First-principles data

SrLaAsS (R3m) by vdW-DF-cx -> Θ_D (elastic) 303.2 K
Sr3CaH8 (I4/mmm) by HSE12s -> calculated band gap E_g 1.52 eV
TiAuZn2 (Fm-3m) by rSCAN -> V/N 15.1 Å^3/atom
Ta2V3Mo (R-3m) by DFT-PBEsol (remark: without LO-TO splitting) -> highest-frequency Γ mode without LO–TO splitting 404 1/cm
In4Al3As2Sb5 (R3m), uniaxially strained by +3% along [0001], zero transverse strain by r²SCAN+rVV10 -> calculated band gap E_g 0.00 eV
Hf3ZrC2N2 (P-6m2) by r²SCAN+rVV10 -> density of electronic states g(E) within roughly 0.2 eV on either side of the Fermi level 0.232 states/eV per atom
Mo4AlC2As (P-6m2) by DFT (r2SCAN) -> calculated band gap E_g 0.00 eV
Rb2CdF2Cl2 (I4/mmm), at 6 GPa by DFT (LDA) -> calculated band gap E_g 3.77 eV
LuTiGa (P4/nmm) by DFT-PBEsol -> incompressibility 87 GPa
Cs2SeCl4Br2 (I4/mmm) by HISS (remark: without LO-TO splitting) -> highest-frequency Γ mode without LO–TO splitting 284 1/cm
HfSn2S6 (R-3) by vdW-DF3-opt2 -> m_e* 0.48 m_e
rhombohedral potassium niobium oxide (R3m) by HSE06+BSE -> E_b (lowest direct exciton) 0.554 eV, refractive index at 589 nm including excitonic effects 2.332; vs experiment: KNbO3 (Amm2): refractive index = 2.3
Rb2K2CdSb2 (R-3m) by DFT-PBEsol (remark: doubtful) -> average ε_∞ 5.605, lattice thermal conductivity at 300 K, averaged over x, y and z 0.649 W/(m K), phonon thermal conductivity perpendicular to the c-axis at 300 K 0.692 W/(m K), phonon thermal conductivity along the c-axis at 300 K 0.563 W/(m K), κ_l,avg (300 K, no isotope scattering) 0.650 W/(m K), long-wavelength index of refraction (isotropic average) 2.368
Ra2Be4AsP3 (Amm2) by DFT (LDA) -> E_f -0.68 eV/atom
Mg4ZnGa (I422) by DFT (r2SCAN) -> V/N 19.9 Å^3/atom
AlSb (P63/mmc) by DFT-PBEsol -> V/N 23.0 Å^3/atom; vs experiment: AlSb (F-43m): volume = 28.86 Å³/atom (diffraction)
Ti2ZrC (P63/mmc) by DFT-PBEsol -> V/N 15.1 Å^3/atom
SiSn (Pmma), biaxially strained by +3.6% in the (001) plane, cell otherwise fixed by vdW-DF-C09 -> calculated band gap E_g 0.00 eV
BaAuAgGe2 (I-4m2) by hybrid DFT (HSE06) -> calculated band gap E_g 0.00 eV
Au2In2BiSb (P-4m2) by DFT (r2SCAN) -> calculated band gap E_g 0.00 eV
Cu2GaGe3 (P-4m2) by DFT-PBEsol -> calculated band gap E_g 0.00 eV
beta-manganese monoboride, -1% isotropic strain within the (100) plane by PET-OMat-S (machine-learned potential) -> V/N 8.3 Å^3/atom; vs experiment: unstrained MnB (Pnma): volume = 8.59 Å³/atom (300 K, diffraction)
Hg2Zn2SeTe3 (P-4m2) by PBE0 -> calculated smallest valence-to-conduction band gap at the same k-point 1.225 eV
MgCdSi2P4 (I-4) by DFT (r2SCAN) -> total (electronic + ionic) dielectric constant 11.0
In2Ga2N3As (Pmm2), biaxially strained by +3.6% in the (010) plane, cell otherwise fixed by GFN1-xTB (tight binding) -> strain energy 22.34 meV per atom, mean biaxial stress (tension positive) 5.390 GPa
TaNiAs (P63/mmc) by MS-PBEl -> E_f -0.30 eV/atom
TaPt2SSe5 (P3m1), under 2 GPa by HISS+SOC -> calculated band gap E_g 0.00 eV
Ti3Sn (Pmmn) by DFT (r2SCAN) -> mass per unit volume 6.101 g/cc, ⟨d_NN⟩ 2.838 Å, a-axis lattice constant 4.754 Å, unit-cell parameter b 5.709 Å, lattice constant c 5.261 Å, mean bond length between the Sn site and its 12 nearest neighbours 2.938 Å; vs experiment: Ti3Sn (P63/mmc): density = 6 g/cm³
Ga4NP2Sb (P3m1), -2% uniaxial strain along [1-100] by r²SCAN+rVV10 -> calculated band gap E_g 0.00 eV
Ti2Ag (I4/mmm) by DFT (r2SCAN) -> density of electronic states g(E) within roughly 0.2 eV on either side of the Fermi level 0.590 states/eV per atom, avg. Fermi velocity v_F 3.686 10⁵ m/s, orientationally averaged unscreened plasma frequency 3.925 eV, intraband plasma energy for polarisation parallel to the basal plane 3.635 eV, Drude plasma energy ħω_p along the c axis 4.448 eV, (ρλ)_avg over directions 15.04 10⁻¹⁶ Ω m²
BaCu2Si2N (I4/mmm) by MACE-MPA-0 (machine-learned potential) (remark: without LO-TO splitting) -> highest-frequency Γ mode without LO–TO splitting 709 1/cm
CaZnGe (Cmcm) by PET-OMat-S (machine-learned potential) -> maximum zone-centre vibrational frequency of the computational cell 223.0 1/cm